| Formula | Space group | Case | Method | Remark | Result | lab value |
|---|---|---|---|---|---|---|
| KLi2Sb | Fm-3m | - | AK13 | - | hole mass (harmonic mean over directions) 0.412 m_e | - |
| trigonal Hg$_{2}$SeTe$_{3}$Zn$_{2}$ | P3m1 | - | r2SCAN meta-GGA | - | density 6.759 g/cm³; mean distance to the nearest neighbour 2.662 Å; lattice constant a 4.402 Å; lattice constant c 14.55 Å; mean distance from the Zn site to its 4 nearest neighbours 2.673 Å | - |
| cubic Ca-Ti-Ir-In compound CaTiIrIn | F$\bar{4}$3m | - | N12 | - | electron effective mass 1.29 m_e | - |
| tetragonal Ca-Mg compound Ca$_{5}$Mg | P4/mmm | - | r2SCAN meta-GGA | - | volume 39.3 Å³/atom | - |
| orthorhombic O$_{4}$SiTi | Cmmm | - | mBJ | - | hole mass (harmonic mean over directions) 1.941 m_e | - |
| orthorhombic Cr-Fe-Al compound Cr$_{2}$FeAl | Pmmm | (001)-plane biaxial strain: +2.4% | BLYP | doubtful: the cells may be in different spin or electronic states, so their differences needn't come from the stated change | energy relative to the unstrained cell -22.10 meV/atom; mean in-plane stress, positive in tension 3.724 GPa | - |
| YZn2 | P-62m | - | DFT (PBEsol) | - | formation energy -0.38 eV/atom | YZn2 (Imma): formation enthalpy = -143.8 kJ/mol (powder, 298 K, zinc vapour pressure by dew point) |
| 1T-Se$_{2}$Ti | - | +2.4% uniaxial strain parallel to [1$\bar{1}$00] | r2SCAN+D3(BJ) | - | volume 22.0 Å³/atom | unstrained Se2Ti (P-3m1): volume = 21.60 Å³/atom (diffraction) |
| monoclinic Br$_{2}$IIn | C2/m | - | rev-vdW-DF2 | - | volume 36.1 Å³/atom | - |
| orthorhombic AlGa$_{3}$NSb$_{3}$ | Pmm2 | - | HSE06 hybrid DFT | - | volume 23.0 Å³/atom | - |
| cubic TiN (titanium nitride) | Pm$\bar{3}$m | - | MACE-MPA-0 (machine-learned potential) | - | volume 11.7 Å³/atom | TiN (Fm-3m): volume = 9.51 Å³/atom (diffraction) |
| InGaAsSb | Pmn21 | - | DFT (PBEsol) | without LO-TO splitting | highest zone-center phonon 245 cm-1 | - |
| cubic F$_{6}$SiSr | Fm$\bar{3}$m | - | DFT (PBEsol) | - | lowest optical phonon at the zone centre (negative if imaginary) -27.66 cm⁻¹; mean electronic relative permittivity 1.805; long-wavelength refractive index (mean over directions) 1.343; birefringence (extraordinary less ordinary index) 0.000 | - |
| orthorhombic Mg-La compound MgLa$_{2}$ | Cmcm | (001)-plane biaxial strain: -0.5% | r2SCAN meta-GGA | - | lattice constant a 3.952 Å; lattice constant b 17.83 Å; lattice constant c 5.744 Å; density 4.960 g/cm³; mean distance to the nearest neighbour 3.419 Å; shortest distance from La to its first shell of neighbours 3.407 Å | - |
| trigonal AcO$_{6}$ScTe | P312 | - | HSE06+BSE | - | refractive index at 589 nm with excitons 2.013 | - |
| trigonal SrCd$_{2}$H$_{6}$ (strontium cadmium hydride) | P$\bar{3}$1m | - | SCAN+rVV10 | - | calculated band gap 1.65 eV | - |